We ran r²SCAN on cubic Sr2RuBiO6 [Fm-3m, #225] and found that its net magnetization is 0.30 μ_B/atom.

When monoclinic Fe2PdMn6 [C2/m, #12] (same cell size and shape as Fe2PdNi6) is calculated with r²SCAN (remark: doubtful), the net magnetization is 1.16 μ_B/atom.

As measured, FeCl2 (R-3m) has a saturation moment per atom of 1.467 μB (single crystal, in a saturating field, 4.2 K, saturation magnetisation above the metamagnetic transition). When rhombohedral FeCl2 [R-3m, #166] is calculated with r2SCAN+rVV10, the net magnetization is 1.33 μ_B/atom.

We ran r²SCAN on tetragonal CoCuO4 [I4_1md, #109] (under an applied pressure of 8 GPa) and found that its net magnetization is 0.32 μ_B/atom.

We ran HSE06 on Ca3Fe2O5I2 [I4/mmm] and found that its net magnetization is 0.83 μ_B/atom.

We ran rVV10 on orthorhombic Co2Te [Cmcm, #63] and found that its net magnetization is 0.73 μ_B/atom.

When VMo2Se2Te4 [P3m1] is calculated with PBEsol+SOC, the net magnetization is 0.10 μ_B/atom.

When RbMgCrCl6 [P312] (on the lattice of RbMgCrBr6) is calculated with LDA, the net magnetization is 0.33 μ_B/atom.

When orthorhombic UAu2 [Cmmm, #65] ((001) in-plane biaxial strain of +3%, no out-of-plane cell relaxation) is calculated with HSE06, the net magnetization is 0.00 μ_B/atom.

When La2Ni17 [R-3m] is calculated with r²SCAN, the net magnetization is 0.43 μ_B/atom.

We ran SCAN on orthorhombic MnCr6Ga6 [Immm, #71] (remark: doubtful) and found that its net magnetization is 0.43 μ_B/atom.

We ran GAM on orthorhombic CaFeOTe [Cmcm, #63] and found that its net magnetization is 0.00 μ_B/atom.

We ran GGA-PBEsol on tetragonal MnAg3 [P4/mmm, #123] and found that its net magnetization is 0.00 μ_B/atom.

When tetragonal MoIrCo6 [P4/mmm, #123] is calculated with r²SCAN, the net magnetization is 1.21 μ_B/atom.

When hexagonal VAlO3 [P6_3/mmc, #194] (parallel (FM) spin order) is calculated with GGA-PBEsol, the net magnetization is 0.40 μ_B/atom.

When trigonal Ta4V5 [P-3m1, #164] (same cell size and shape as Ta4Nb5) is calculated with WC, the net magnetization is 0.00 μ_B/atom.

We ran HSE06 on hexagonal IrNi5 [P-62m, #189] and found that its net magnetization is 0.82 μ_B/atom.

We ran BEEF-vdW on Sr2Fe2OSe2F2 [I4/mmm] (spins ferromagnetic) and found that its net magnetization is 0.87 μ_B/atom.

When trigonal PbCo2F6 [P-31m, #162] is calculated with MS-PBEl, the net magnetization is 0.67 μ_B/atom.

We ran LDA on AlB2-type CrB2 [P6/mmm, #191] (uniaxial [0001] strain of +1%) and found that its net magnetization is 0.00 μ_B/atom.

When PuIr2Si2 [P4/nmm] (+2.25% uniaxial strain along [110], other dimensions held) is calculated with r²SCAN (remark: not the ground state), the net magnetization is 1.03 μ_B/atom.

When Ir8Fe [I4/mmm] is calculated with PBEsol+SOC, the net magnetization is 0.18 μ_B/atom.

We ran GGA-PBEsol on Hf2Ir2Co2InSn [P-4m2] and found that its net magnetization is 0.29 μ_B/atom.

We ran r²SCAN on rhombohedral Fe2CoPd3Ni2 [R3m, #160] (under an applied pressure of 1.5 GPa) and found that its net magnetization is 1.28 μ_B/atom.

We ran r²SCAN on rhombohedral BaCuF6 [R-3m, #166] and found that its net magnetization is 0.12 μ_B/atom.

When NpI3 [P63/m] is calculated with HSE06 (remark: not the ground state), the net magnetization is 1.00 μ_B/atom.

We ran GGA-PBEsol on orthorhombic Nb2WVSe8 [Cmmm, #65] and found that its net magnetization is 0.06 μ_B/atom.

We ran MS2 on tetragonal NiPd3 [P4/nmm, #129] and found that its net magnetization is 0.46 μ_B/atom.

We ran rev-vdW-DF2 on W2VSe4Te2 [P3m1] and found that its net magnetization is 0.11 μ_B/atom.

We ran GGA-PBEsol on FePt5 [P4/mmm] (spins parallel) and found that its net magnetization is 0.55 μ_B/atom.

When unstrained TaCo2Al (Fm-3m) is measured, the saturation moment per atom is 0.375 μB. We ran OFR2 on L21 TaCo2Al (ε_biax = -1% in the (110) plane) and found that its net magnetization is 0.50 μ_B/atom.

When tetragonal MnAl3 [P4_2/mnm, #136] (ε_biax = -0.8% in the (001) plane) is calculated with r²SCAN, the net magnetization is 0.25 μ_B/atom.